Within HSE06@PBE, CsCa2Nb3O10 in P4/mmm is found to have a calculated band gap of 3.5 eV. When CsCa2Nb3O10 (Pna21) is measured, the band gap is 3.65 eV (powder, diffuse reflectance).